Simulation summary

Experimentally, SnO2 (rutile, P42/mnm) has a band gap of 3.7 eV.
Q: What does r²SCAN give for monoclinic tin oxide (SnO₂) [C2/c, No. 15]?
A: The calculated band gap is 1.59 eV.

Q: What does GGA-PBE give for tetragonal Lu-Co-Al compound Lu₂CoAl₈ [P4/mmm, No. 123] (+1.5% shear, axes [100] and [001])?
A: The density of states within about 0.4 eV of the Fermi level is 0.316 states/eV per atom.

Task: estimate the LDA result for tetragonal copper tin oxide (CuSn₅O₆) [P4mm, No. 99] ((001)-plane biaxial strain: +2.4%).
Answer: density of states within about 0.4 eV of the Fermi level 0.166 states/eV per atom, energy relative to the unstrained cell 11.19 meV/atom and mean in-plane stress, positive in tension 4.423 GPa

Task: estimate the GGA-PBEsol result for tetragonal thallium aluminum antimonide (TlAlSb₂) [P-4m2, No. 115] (+3% shear, axes [100] and [001]) (remark: without LO-TO splitting).
Answer: top optical phonon 291 cm⁻¹

Task: estimate the PET-OMAD-S (machine-learned potential) result for orthorhombic InGaPSb [Pmm2, No. 25].
Answer: bulk modulus 56 GPa

Task: estimate the GGA-PBEsol result for ScNbGa2Sb2 [Amm2] (+1.6% biaxial strain in the (001) plane).
Answer: volume 19.8 Å³ per atom

Q: What does GGA-PBEsol give for tetragonal ordered W₀.₇₅Mo₀.₂₅O₃ [P4, No. 75] ((100)-plane biaxial strain: -3%)?
A: The volume is 12.8 Å³ per atom.

Q: What does GGA-PBEsol give for rhombohedral titanium bismuth iron oxide (TiBiFe₂O₆) [R3, No. 146] (under an applied pressure of 6 GPa) (remark: not the ground state)?
A: The density of states within about 0.2 eV of the Fermi level is 0.584 states/eV per atom, the spin polarisation near the Fermi level is -90.90 % and the largest spin moment on one atom is 3.483 μB.

Q: What does GGA-PBE give for rhombohedral B₂AsSb [R3m, No. 160]?
A: The calculated band gap is 0.71 eV.

Task: estimate the GGA-PBE result for tetragonal strontium hafnium lead oxide (Sr₂HfPbO₆) [P4/mmm, No. 123] (under an applied pressure of 6 GPa).
Answer: calculated smallest direct gap 2.540 eV

Task: estimate the GGA-PBEsol result for monoclinic scandium gallium nitride (Sc₅Ga₂N₇) [C2/m, No. 12].
Answer: volume 10.8 Å³ per atom

Task: estimate the GGA-PBE result for orthorhombic ordered Ta₀.₅Nb₀.₅P [Imm2, No. 44] ((001) biaxial strain, ε_∥ = +1.6%, ε_⊥ = 0).
Answer: lowest optical phonon at the zone centre (negative if imaginary) 149.3 cm⁻¹

Q: What does WC give for monoclinic CoRu₃GeSi₃ [Pm, No. 6]?
A: The density of states within about 0.2 eV of the Fermi level is 0.580 states/eV per atom, the spin polarisation near the Fermi level is -0.12 % and the largest spin moment on one atom is 0.374 μB.

Q: What does SevenNet-0 (machine-learned potential) give for tetragonal potassium lanthanum ruthenium oxide (KLaRu₂O₆) [P4/mmm, No. 123]?
A: The bulk modulus is 151 GPa.

Task: estimate the GGA-PBEsol result for rhombohedral Ag₆AsPS₆ [R3, No. 146] (+1.2% strain applied along the [0001] axis).
Answer: volume 20.4 Å³ per atom

Task: estimate the GGA-PBE result for monoclinic Mn-Fe-Co compound Mn₃Fe₄Co [C2/m, No. 12] (+2% strain applied along the [100] axis).
Answer: net moment 1.69 μB per atom

In the lab, unstrained NaNO3 (calcite type, R-3c) shows a = 5.07, c = 16.82 Å (298 K). In the lab, unstrained NaNO3 (soda niter, R-3c) shows a density of 2.261 g/cm³ (from X-ray cell).
Task: estimate the r²SCAN result for nitratine (NaNO3) [R-3c] (-0.5% uniaxial strain along [11-20]).
Answer: lattice constant a 5.068 Å, lattice constant c 16.27 Å, density 2.348 g/cm³, mean distance to the nearest neighbour 1.479 Å, shortest distance from Na to its first shell of neighbours 2.362 Å and longest distance from Na to its first shell of neighbours 2.365 Å

Task: estimate the GGA-PBE result for trigonal lanthanum yttrium lutetium oxide (La₂YLuO₆) [P3m1, No. 156] ((0001)-plane biaxial strain: -1.5%) (remark: doubtful).
Answer: hole mass (harmonic mean over directions) 1.274 m_e

Task: estimate the PET-OMat-S (machine-learned potential) result for orthorhombic GeSSe [Imma, No. 74].
Answer: bulk modulus 44 GPa

Task: estimate the MACE-MPA-0 (machine-learned potential) result for hexagonal silver lead silicide (Ag₂PbSi) [P6₃/mmc, No. 194].
Answer: energy of formation 0.53 eV per atom

Task: estimate the HSE06 result for Sr2SnFeO6 [Fm-3m].
Answer: net moment 0.40 μB per atom

Q: What does GGA-PBE give for tetragonal W-Au-Al compound W₂AuAl₅ [P4/mmm, No. 123] ((001)-plane biaxial strain: +0.5%)?
A: The energy relative to the unstrained cell is 0.812 meV/atom and the mean in-plane stress, positive in tension is 1.720 GPa.

When unstrained Bi2S3 (orthorhombic, Pnma) is measured, the band gap is 1.3 eV.
Task: estimate the HSE06 result for bismuthinite (Bi2S3) [Pnma] (+2.4% biaxial strain in the (001) plane).
Answer: calculated band gap 1.97 eV

Task: estimate the GGA-PBE result for LuFe6Ge3Si3 [P-6m2] (spins alternating (0001) planes) (remark: doubtful: it includes the strain energy of another functional's geometry).
Answer: energy relative to the ferromagnetic start -24.28 meV per Fe atom

Task: estimate the GGA-PBEsol result for monoclinic tungsten phosphide (WP₂) [C2/m, No. 12] ((100)-plane biaxial strain: -1%).
Answer: density of states within about 0.2 eV of the Fermi level 0.282 states/eV per atom, energy relative to the unstrained cell 3.859 meV/atom and mean in-plane stress, positive in tension -4.185 GPa

Experiment gives unstrained InAs (F-43m) a volume of 27.79 Å³/atom (diffraction).
Q: What does GGA-PBE give for wurtzite InAs [P63mc] (-3% biaxial strain in the (0001) plane)?
A: The volume is 28.4 Å³ per atom.

Task: estimate the GGA-PBE result for orthorhombic ordered AlP₀.₇₅Sb₀.₂₅ [Amm2, No. 38].
Answer: transverse speed of sound in a polycrystal 3.742 km/s and elastic Debye temperature 435.4 K

Q: What does PW91 give for orthorhombic Sr₃NAs [Pnma, No. 62]?
A: The mean electron mass is 0.14 electron masses.

Experimentally, unstrained Ca2CuO2Cl2 (I4/mmm) has a volume of 15.99 Å³/atom (diffraction).
Q: What does GGA-PBEsol give for tetragonal Ca₂CuO₂Cl₂ [I4/mmm, No. 139] ((001)-plane biaxial strain: -1.2%)?
A: The volume is 15.5 Å³ per atom.

Q: What does PET-OMAD-S (machine-learned potential) give for Ga3AlP3Sb [Pmm2]?
A: The bulk modulus is 70 GPa.

Q: What does SevenNet-l3i5 (machine-learned potential) give for tetragonal lanthanum scandium titanium oxide (La₂ScTiO₆) [P4/mmm, No. 123]?
A: The lowest optical phonon at the zone centre (negative if imaginary) is -109.0 cm⁻¹.

Task: estimate the GGA-PBEsol result for GaInN2 [C2/m] (on the lattice of ScInN2).
Answer: mean distance to the nearest neighbour 2.105 Å and mean distance from the Ga site to its 6 nearest neighbours 2.263 Å